[a learned potential, which relaxed it where DFT didn't] Sc3Nb3Ge2B (P-62m): volume after relaxation with a machine-learning potential only = 17.25 Å3/atom, MLIP formation energy of the MLIP-relaxed structure = -0.506 eV atom⁻¹, energy relative to competing phases after MLIP-only relaxation = 203 meV per atom
[r²SCAN with spin-orbit coupling] vacancy-ordered double perovskite Cs2PtCl6 (Fm-3m): VBM spin splitting (r2SCAN) = 0.000 meV, Rashba spin-orbit coupling strength at the top of the valence band in r2SCAN = 0.00 eV Å, CB-edge spin splitting Δc from r2SCAN = 0.000 meV, αR (CBM, r2SCAN) = 0.00 eV Å, r2SCAN VBM valley splitting = 0.000 meV
[DFT (PBEsol)] cubic PdIrLu2 (Fm-3m): 300 K nanowire resistivity for a square cross section 8 nm on a side = 13.9 micro-ohm cm
[r2SCAN meta-GGA] chalcopyrite lithium indium telluride: high-frequency dielectric constant = 6.39, frequency of the softest optical mode at the Brillouin-zone center = 46 cm-1, maximum zone-center phonon frequency with LO-TO splitting = 320 cm-1, average frequency of the IR-active modes = 108 cm-1
[r2SCAN meta-GGA] tetragonal Pb2HgCa (P4/mmm): flat-surface solar absorptance = 19 %, quasi-static Q_LSPR (−ε1/ε2) at 532 nm = 1.44, reflectance at 532 nm = 75 %, visible light transmission (VLT) at 10 nm film thickness = 30 %, reflectance difference between polarizations at 532 nm = 15 points, intermediate-to-maximum principal plasma frequency ratio = 0.91
[vdW-DF3-opt2] Pm2GeBr2 (R-3m) (remark: 4f moments left out): magnetic moment = 0.0 Bohr magnetons per atom
[r2SCAN meta-GGA] CHPO (Pmn21): computed energy band gap = 3.5 eV
[r2SCAN meta-GGA] tetragonal BaNaBN2 (P4/nmm) (remark: without LO-TO splitting): maximum zone-center phonon frequency (no LO-TO splitting) = 1791 cm-1
[r²SCAN+rVV10, averaged at 300 K] monoclinic Cd2CuI5 (P21/m): ⟨mh*⟩ = 1.43 m_0
[r²SCAN+rVV10] monoclinic Ac3La3B2N7 (Cm): degree of current spin polarization (negative when minority-spin dominated) = 0.0 %, rms Fermi velocity = 4.14 10⁵ m/s, minimum directional plasma frequency = 0.43 eV, ρ × λ = 112.3 10⁻¹⁶ Ω m², ρλ figure of merit along the optimum axis = 43.6 10⁻¹⁶ Ω m², resistivity–mean free path product along the least favorable axis = 953.2 10⁻¹⁶ Ω m²
[r²SCAN+rVV10] thortveitite-type scandium disilicate (remark: without LO-TO splitting): maximum zone-center phonon frequency (no LO-TO splitting) = 1163 cm-1
[r²SCAN+rVV10] trigonal SnSb4Te7 (P-3m1): enthalpy of formation = -0.2 eV atom⁻¹ [experimental value: formation enthalpy -202.4 kJ/mol, or -0.1748 eV/atom (298 K, EMF measurements)]
[r2SCAN meta-GGA] tetragonal lutetium pyrogermanate: average volume per atom = 13 Å3/atom [experimental value: volume 12.43 Å³/atom (diffraction)]
[G0W0 with spin-orbit coupling] orthorhombic bismuth oxide fluoride (Pnma): computed energy band gap = 4.5 eV [experimental value: BiOF (P4/nmm): band gap 3.93 eV (powder, diffuse reflectance)]
[r²SCAN+rVV10] BaAg2TiS4 (I-42m): mass density = 4.64 g/cm3, E_hull (compound itself excluded from the hull) = 26 meV per atom, cohesive energy per atom = 4.47 eV atom⁻¹
[PBEsol, with HSE06's band energies] CaCu2S2 (P-3m1): electron momentum relaxation time = 42 fs, electron mobility μe along the most favorable axis, from full electron–phonon matrix elements = 340 cm2/V·s, HSE06 electron DOS effective mass = 0.23 m_0, n-type Seebeck coefficient magnitude predicted by that model for 10¹⁸ carriers/cm³ = 260 μV/K, electron mobility weighted by the density-of-states effective mass to the power 3/2 = 34 cm2/V·s, μn (∥ c) = 340 cm2/V·s